1. Sr3Sn5 (Cmcm): r²SCAN volume 31.8 Å³ per atom [lab value: volume = 30.90 Å³/atom (diffraction)]
2. MnGa2 (P-1), (100) surface: r²SCAN surface energy 0.97 J/m²